Simulation summary

Formula  Symmetry  System  Method  Remark  Highest phonon wavenumber at q = 0 (without LO–TO splitting) [cm-1]  expt.
Zn2LiNaK2Te4  C222, #21  -  PBEsol  without LO-TO splitting  348  -
Zn2HgCd3Te6  Cm, #8  +1% biaxial strain in the (100) plane  Stillinger-Weber (force field)  without LO-TO splitting  259  -
Al3GaBAs5  R3m, #160  -  PBEsol  without LO-TO splitting  623  -
MgZr2ScN  P4/mmm, #123  +2.4% biaxial strain in the (001) plane  HSE06  without LO-TO splitting  541  -
NaCeSe2  R-3m  -  r2SCAN  without LO-TO splitting  182  -
TaLaSr2O6  C2/m, #12  -  MACE-MPA-0 (machine-learned potential)  without LO-TO splitting  728  -
NiGe  P213, #198  -  PBEsol  without LO-TO splitting  246  -
Al4SrO7  C2/c, #15  +1% uniaxial strain along [010]  PBEsol  without LO-TO splitting  928  -
ordered Rb2Se0.5Te0.5  R-3m, #166  -  LDA  without LO-TO splitting  116  -
Al4CO4  Cmc21  +0.5% biaxial strain in the (001) plane  r2SCAN+D3(BJ)-ATM  without LO-TO splitting  919  -
TiO2-II  Pbcn  +3.6% shear strain between [001] and [100]  r2SCAN  without LO-TO splitting  822  unstrained TiO2 (rutile, P42/mnm): highest zone-centre phonon = 826 cm⁻¹ (Raman)
wurtzite GaAs  P63mc  +3% biaxial strain in the (11-20) plane, other dimensions held  HSE06  without LO-TO splitting  255  GaAs (P63mc): highest zone-centre phonon = 267 cm⁻¹ (nanostructure, Raman scattering at room temperature)